Calculated properties

Ga₅AlSb₄As₂ (Cm, #8) was studied in LDA (remark: doubtful: it includes the strain energy of another functional's geometry), where its ΔEf equals -0.17 eV per atom.

Within HSE06, YC (Cmcm, #63) (keeping the YB lattice) is found to have a DOS near EF (about ±0.2 eV) of 0.416 states/eV per atom and a mean Fermi speed of 5.165 10⁵ m/s.

Ag₇In₂ (P3̄m1, #164) was studied in r2SCAN, where its volumetric mass density equals 9.916 g/cc, its mean nearest-neighbour (NN) spacing equals 2.848 Å, its a equals 4.711 Å, its cell length c equals 8.578 Å and its mean distance between the indium site and the 8 closest atoms equals 2.879 Å.

Within HSE06, Cu₂TiSe₂Te (Imm2, #44) (-1.5% (001) biaxial strain) is found to have a volume of 23.5 A^3/atom.

Within GLLB-SC, ordered W₀.₅Mo₀.₅S₀.₂₅Se₁.₇₅ (P3m1, #156) is found to have a harmonic average of the effective mass of holes over crystal directions of 1.284 mₑ.

Within PET-MAD-S 1.6+D3(BJ) (machine-learned potential), Rb₂LiNF₆ (Fm3̄m, #225) is found to have a ΔEf of -1.76 eV per atom.

Within BLYP, Lu₃InC (Pm3̄m, #221) (+0.8% (110) biaxial strain) is found to have a DOS near EF (about ±0.2 eV) of 0.146 states/eV per atom, a total energy per atom referenced to zero strain of 1.651 meV per atom and an average in-plane stress (σxx + σyy)/2 (tensile > 0) of 1.422 GPa.

Within N12, AuRhS₂ (P6₃/mmc, #194) (remark: without LO-TO splitting) is found to have a highest Γ-point phonon frequency of 429 1/cm.

Within r2SCAN, ordered BeHgSe₁.₅Te₀.₅ (Cm, #8) (remark: doubtful: it includes the strain energy of another functional's geometry) is found to have a ΔEf of -0.38 eV per atom.

ScMnGe (I4/mmm, #139) was studied in SevenNet-l3i5 (machine-learned potential), where its volume equals 17.1 A^3/atom.

Sr₄Pd₂Au (R3m, #160) (ordering with R3m symmetry, 75% of pairs unlike) was studied in r2SCAN, where its volume equals 30.3 A^3/atom.

C₁₂H₁₈Cd₂Cl₄N₆Te₂ (P1̄, #2) was studied in PET-OMat-S+D3(BJ) (machine-learned potential) (remark: without LO-TO splitting), where its highest Γ-point phonon frequency equals 3346 1/cm.

Within r²SCAN-L, PtAlIn (P4/nmm, #129) (under uniaxial strain of +0.75% in the [100] direction) is found to have a DOS near EF (about ±0.2 eV) of 0.390 states/eV per atom, a total energy per atom referenced to zero strain of 0.272 meV per atom and a σ_uniaxial (tensile > 0) of 0.697 GPa.

CaBi₄O₆Br₂ (I4/mmm, #139) was studied in rVV10, where its K0 equals 48 GPa.

Within PBEsol, Fe2TeS6 (P42/mnm) is found to have a DOS near EF (about ±0.4 eV) of 0.669 states/eV per atom, an electron spin polarization in an energy window around EF of -15.00 % and a maximum local spin moment of 1.279 μB.

Within PET-OMat-S+D3(BJ) (machine-learned potential), C₅FeO₅ (C2/c, #15) (-1% (001) biaxial strain) is found to have a volume of 15.6 A^3/atom. Experimentally, unstrained C5FeO5 (C2/c) has a volume of 16.01 Å³/atom (diffraction).

AgNi2VS4 (P-42m) was studied in MACE-MPA-0 (machine-learned potential) (remark: without LO-TO splitting), where its highest Γ-point phonon frequency equals 367 1/cm.

TiSiC₂ (P6₃mc, #186) was studied in PBEsol, where its harmonic average of the effective mass of holes over crystal directions equals 0.736 mₑ.

Within LDA, TiAu3 (Pmmn) is found to have a DOS near EF (about ±0.2 eV) of 0.668 states/eV per atom.

Within optB88-vdW, PdIn5 (P4/mmm) (+0.75% uniaxial strain along [110]) is found to have a DOS near EF (about ±0.2 eV) of 0.377 states/eV per atom.

Within r2SCAN, TaRuCo2 (P4/mmm) (+2.4% uniaxial strain along [100]) is found to have a cell length c of 3.682 Å, a volumetric mass density of 12.98 g/cc, a mean nearest-neighbour (NN) spacing of 2.596 Å, a shortest bond length from Co to its first coordination sphere of 2.596 Å, a longest Co–X distance (X = first-shell neighbor) of 2.644 Å and a strain averaged over the two transverse directions of -0.870 %.

C₆H₁₆ClIN₂Zn (C2/c, #15) (at 2 GPa) was studied in r²SCAN+D3(BJ), where its longest Zn–X distance (X = first-shell neighbor) equals 2.202 Å and its relative volume variation equals -11.74 %.

CaAuBi (P63/mmc) was studied in PBEsol (remark: without LO-TO splitting), where its highest Γ-point phonon frequency equals 184 1/cm.

NbCu3 (Fm-3m) was studied in TM, where its ΔEf equals 0.09 eV per atom.